When paratellurite (tellurium(IV) oxide) is calculated with DFT-HSE06, the calculated minimum direct band gap is 4.21 eV, the density is 5.75 g/cm³ and the E<sub>hull</sub> (compound itself excluded from the hull) is 17 meV per atom. Experiment gives TeO2 (P41212) a smallest direct gap of 3.79 eV (alpha-TeO2 (paratellurite), powder, diffuse reflectance spectroscopy) and a density of 5.89 g/cm³ (288 to 298 K).
We ran DD-r²SCANH on Be<sub>5</sub>Al<sub>13</sub>C<sub>4</sub>N<sub>11</sub> [P3m1, No. 156] and found that its calculated VBM–CBM gap is 1.6 eV.
We ran r²SCAN+rVV10 on beryllium imide [P4/nmm, No. 129] and found that its net magnetic moment μ is 0.0 μB per atom.
We ran DFT-r2SCAN on Al<sub>2</sub>Ti<sub>5</sub>N<sub>8</sub>H<sub>2</sub> [P-3m1, No. 164] and found that its density is 4.14 g/cm³, its crystal binding energy relative to isolated atoms is 5.87 eV atom⁻¹ and its total DOS at the Fermi energy is 0.29 per eV per atom.
When MnAl2O4 spinel [Fd-3m] (temperature: 300) is calculated with Boltzmann equation in r²SCAN+U (remark: without scattering by spins), the r2SCAN+U BTE lattice thermal conductivity κ<sub>lat</sub> at 300 K, averaged over x, y and z is 18.82 W/mK, the lowest directional κ<sub>L</sub> at 300 K (r²SCAN+U) is 18.8 W/mK and the κ<sub>lat</sub> anisotropy ratio (max/min) at 300 K from BTE calculations using r2SCAN with a Hubbard U correction is 1.00.
When K<sub>8</sub>Bi<sub>3</sub>Ta<sub>5</sub>O<sub>24</sub> [R3m, No. 160] is calculated with DFT-HSE06, the formation energy per atom is -2.1 eV atom⁻¹.
We ran r²SCAN+U on the (11-22) surface of AlHfMo3O8 [P63mc] (remark: may be polar) and found that its γ<sub>surf</sub> is 1.7 J/m².
When Ti4BCS2 [P-3m1] is calculated with DFT-r2SCAN, the V/N is 13 Å³ per atom.